Calculated properties

Q: What does rev-vdW-DF2 give for VTe2 [P63mc] (+0.75% biaxial strain in the (0001) plane)?
A: The lattice parameter a is 3.610 Å, the c is 13.46 Å, the theoretical density is 6.697 g cm⁻³, the avg. NN distance r_NN is 2.699 Å, the minimum distance from Te to its nearest neighbors is 2.698 Å and the longest Te bond length in the first coordination shell is 2.702 Å.

Task: estimate the r2SCAN+rVV10 result for Hf3SSe2Te3 [P3m1, no. 156] (+1.6% biaxial strain in the (0001) plane).
Answer: lattice parameter a 3.892 Å, c 19.23 Å, theoretical density 7.294 g cm⁻³, avg. NN distance r_NN 2.746 Å, minimum distance from Hf to its nearest neighbors 2.562 Å and longest Hf bond length in the first coordination shell 2.867 Å

Task: estimate the DFT (PBEsol) result for Cr5Ir [P4/mmm] (+3% biaxial strain in the (001) plane) (remark: doubtful).
Answer: lattice parameter a 2.901 Å, c 8.606 Å, theoretical density 10.37 g cm⁻³, avg. NN distance r_NN 2.462 Å, minimum distance from Cr to its nearest neighbors 2.419 Å and longest Cr bond length in the first coordination shell 2.901 Å

Q: What does DFT (r2SCAN) give for MoRh6Sn [P4/mmm, no. 123] (-1% biaxial strain in the (001) plane)?
A: The lattice parameter a is 3.835 Å, the c is 7.866 Å, the theoretical density is 11.94 g cm⁻³, the avg. NN distance r_NN is 2.683 Å, the minimum distance from Mo to its nearest neighbors is 2.673 Å and the longest Mo bond length in the first coordination shell is 2.712 Å.

Task: estimate the DFT (r2SCAN) result for ordered Sn0.5Si0.5As [I-42d, no. 122].
Answer: lattice parameter a 6.797 Å, c 8.428 Å, theoretical density 5.060 g cm⁻³ and avg. NN distance r_NN 2.504 Å

Q: What does r2SCAN+D3(BJ) give for Hf2Sn3Se10 [C2/m, no. 12]?
A: The lattice parameter a is 14.03 Å, the length of lattice vector b is 3.786 Å, the c is 14.75 Å, the theoretical density is 6.374 g cm⁻³, the avg. NN distance r_NN is 2.683 Å and the lattice angle β of the conventional cell is 92.02 deg.

Task: estimate the DFT (PBEsol) result for SnSeTe [C2/m].
Answer: lattice parameter a 13.07 Å, length of lattice vector b 4.061 Å, c 7.087 Å, theoretical density 6.575 g cm⁻³, avg. NN distance r_NN 2.848 Å and lattice angle β of the conventional cell 119.2 deg

Q: What does DFT (r2SCAN) give for tetragonal Mo2N?
A: The lattice parameter a is 4.257 Å, the c is 7.916 Å, the theoretical density is 9.534 g cm⁻³ and the avg. NN distance r_NN is 2.089 Å.
As measured, it has a = 4.2, c = 8 Å (diffraction) and a density of 9.3 g/cm³ (β, tetragonal).

Task: estimate the hybrid DFT (HSE06) result for RbNiO6I [P312] (at 3 GPa).
Answer: lattice parameter a 4.903 Å, c 6.246 Å, theoretical density 4.687 g cm⁻³, avg. NN distance r_NN 1.958 Å, minimum distance from Rb to its nearest neighbors 2.782 Å and longest Rb bond length in the first coordination shell 2.782 Å

Task: estimate the DFT (r2SCAN) result for Zn2PtO4 [Cmmm].
Answer: lattice parameter a 6.006 Å, length of lattice vector b 8.684 Å, c 3.073 Å, theoretical density 8.078 g cm⁻³ and avg. NN distance r_NN 2.061 Å

Q: What does hybrid DFT (HSE06) give for Nb2Co2GaSb [I-42d, no. 122]?
A: The lattice parameter a is 5.777 Å, the c is 11.53 Å, the theoretical density is 8.546 g cm⁻³ and the avg. NN distance r_NN is 2.468 Å.

Q: What does DFT (r2SCAN) give for Cd3MnTe4 [R3m, no. 160] (spins ferromagnetic)?
A: The lattice parameter a is 4.612 Å, the c is 44.96 Å, the theoretical density is 5.430 g cm⁻³ and the avg. NN distance r_NN is 2.805 Å.

Task: estimate the DFT (r2SCAN) result for TaV2Rh3Ni6 [C2/m].
Answer: lattice parameter a 9.040 Å, length of lattice vector b 5.113 Å, c 6.321 Å, theoretical density 10.73 g cm⁻³, avg. NN distance r_NN 2.524 Å and lattice angle β of the conventional cell 91.69 deg

Task: estimate the hybrid DFT (HSE06) result for SrAuO2 [C2/m, no. 12] (-1.5% uniaxial strain along [010]).
Answer: lattice parameter a 7.118 Å, length of lattice vector b 9.724 Å, c 3.648 Å, theoretical density 8.329 g cm⁻³, avg. NN distance r_NN 2.156 Å and minimum distance from Sr to its nearest neighbors 2.580 Å

Q: What does DFT (PBEsol) give for MnTe [P63/mmc] (remark: doubtful)?
A: The lattice parameter a is 3.971 Å, the c is 6.189 Å and the avg. NN distance r_NN is 2.766 Å.
Measurements on MnTe (P63/mmc) find a = 4.12, c = 6.69 Å (NiAs type).

Q: What does DFT (r2SCAN) give for ordered Ge0.5Si3.5C [R3m, no. 160] (-0.5% biaxial strain in the (11-20) plane)?
A: The lattice parameter a is 3.562 Å, the c is 44.26 Å, the theoretical density is 2.992 g cm⁻³, the avg. NN distance r_NN is 2.114 Å, the minimum distance from Ge to its nearest neighbors is 1.990 Å and the longest Ge bond length in the first coordination shell is 2.152 Å.